compound	symmetry	case	theory	remark	result	measured
trigonal MgAl2	#164	(10-11) facet, t_film = 7.6 Å	BLYP	-	density of states within about 0.2 eV of the Fermi energy 0.436 states/eV per atom	-
monoclinic Al3P2As	#8	-	PBEsol+D3(BJ)	-	theoretical largest eigenvalue gap in the neighborhood of the Fermi level 1.312 eV; theoretical HOMO-LUMO energy gap ΔEHL 1.312 eV	-
tetragonal ordered Mg0.6Zn0.4O	#139	(110) facet, t_film = 4.2 Å	MACE-MPA-0+D3(BJ) (machine-learned potential)	-	surface formation energy 1.09 J m⁻²	-
antifluorite dipotassium selenide	-	(111) facet, t_film = 4.3 Å	PET-OMat-S (machine-learned potential)	-	surface formation energy 0.17 J m⁻²	-
monoclinic ordered Hf0.5Zr0.5O2	#4	(001) facet, t_film = 10.4 Å	GGA-PBEsol	-	surface formation energy 2.24 J m⁻²	-
monoclinic ordered Ga0.5Al0.5Sb	#8	-	GGA-PBEsol	doubtful: it includes the strain energy of another functional's geometry	formation energy per atom 0.04 eV atom⁻¹	-
tetragonal ordered Al0.5In0.5N	#115	-	optB88-vdW	-	K0 149 GPa	-
monoclinic In4Al3GaN8	#6	-	GGA-PBEsol	doubtful: it includes the strain energy of another functional's geometry	formation energy per atom -0.54 eV atom⁻¹	-
monoclinic HfMoN2O2	#12	(001) facet, t_film = 13.0 Å	PBE0@PBE	-	theoretical band-gap energy 3.16 eV	-
delta3-molybdenum mononitride	-	neutral nitrogen vacancy defect (site 1 of 2), 32-atom supercell	GGA-PBEsol	-	density of states within about 0.4 eV of the Fermi energy 0.412 states/eV per atom	-
monoclinic Si4GeC3	#8	-	GGA-PBEsol	-	density of states within about 0.4 eV of the Fermi energy 0.138 states/eV per atom; E_mix (ref. SiGe and SiC, both P63mc) 374.7 meV per atom	-
tetragonal ordered ZnS0.2Se0.8	#119	(100) facet, t_film = 5.9 Å	GGA-PBEsol	-	theoretical band-gap energy 1.94 eV	ZnS0.2Se0.8 (P63mc): band gap 2.84 eV (nanostructure, UV-vis absorption edge)
W3Mo2	C2/m	(001) surface, 10.0 Å film	PW91	-	workfunction 3.88 eV	-
rhombohedral RuNi	#166	platinum substituting for nickel, substitution level 1/16	GGA-PBEsol	-	density of states within about 0.4 eV of the Fermi energy 1.480 states/eV per atom	-
rhombohedral Hf5Zr2N7	#166	-	PET-OMAD-S (machine-learned potential)	-	Hill shear modulus 150.7 GPa; modulus of elasticity (Hill average) 378.2 GPa; elastic constant C11 445.5 GPa; elastic constant C12 139.9 GPa; elastic constant C13 187.1 GPa; elastic constant C33 395.2 GPa	-
rhombohedral tungsten(IV) sulfide	-	2D slab, thickness of 2 layers	LDA (VWN)	-	electron effective mass 0.64 m₀	-
monoclinic Ga4Al2P3SbAs2	#8	-	GFN1-xTB (tight binding)	-	K0 64 GPa	-
trigonal InY2AlN4	#156	(11-20) facet, t_film = 7.2 Å	GGA-PBEsol	-	⟨dNN⟩ 2.027 angstrom; separation of the film's two opposite outermost atomic planes 5.690 angstrom; shortest nearest-neighbor distance 1.806 angstrom	-
RhPd2	-	(0001) film, about 14 Å thick ({111} on the underlying cubic axes), with Cu for the outermost Pd	r²SCAN+rVV10	doubtful	workfunction 4.66 eV	-
Fe2P2S3Se3	Cm	sheet, 1 layer	rVV10	-	density of states within about 0.2 eV of the Fermi energy 0.621 states/eV per atom; near-EF spin polarization -38.89 %; largest on-site spin moment 3.250 μB	-
Sn2S3Te	P3m1	neutral Sn vacancy (next to 6 S), 24-atom cell, from the pure elements	LDA	doubtful: the cell, or its vacuum, may be too small for this result	E_f 3.18 eV	-
reidite (zirconium(IV) silicate)	#88	(001) facet, t_film = 13.1 Å	GGA-PBE	-	EA 3.46 eV	-
Pb4SSe3	P4/mmm	(110) surface, 15.1 Å film	GGA-PBE	-	ionization energy 4.35 eV	-
2H epsilon-gallium monoselenide	-	2D slab, thickness of 2 layers	HSE06@PBE	-	theoretical band-gap energy 2.23 eV	GaSe (monolayer, P-6m2): band gap 3.5 eV (monolayer, film, scanning tunnelling spectroscopy)
monoclinic TaVO5	#10	-	GGA-PBE	-	mean nearest-neighbour (NN) distance of vanadium for a coordination number of 5 1.826 angstrom	-
trigonal NbWCN	#156	(11-20) facet, t_film = 5.9 Å	BLYP	-	workfunction 3.63 eV	-
rhombohedral diantimony tritelluride	#166	2D slab, 1 layer thick	PBEsol+D3(BJ)	-	ionization energy 4.80 eV	-
monoclinic Cs2AuCuO2	#12	(010) facet, t_film = 5.8 Å	MACE-MPA-0 (machine-learned potential)	-	surface formation energy 0.15 J m⁻²	-
CsCNS	-	(100)-oriented film, thickness ≈ 8 Å, O substituted for the outermost S	PBE+D3(BJ)	-	ionization energy 5.23 eV	-
triclinic GeSi5	#2	neutral silicon vacancy defect (site 5 of 5), 24-atom cell, Si-rich growth conditions	GGA-PBE	doubtful: the cell, or its vacuum, may be too small for this result	E_f 2.84 eV	-
B2 MgLa	Pm-3m	(110) surface, 16.8 Å film	PBE+D3(BJ)	-	theoretical band-gap energy 0.00 eV	bulk MgLa (Pm-3m): band gap 0 eV (a metal, no gap)
BAs	P63/mmc	sheet, 3 layers	r²SCAN	-	ionization energy 5.18 eV	-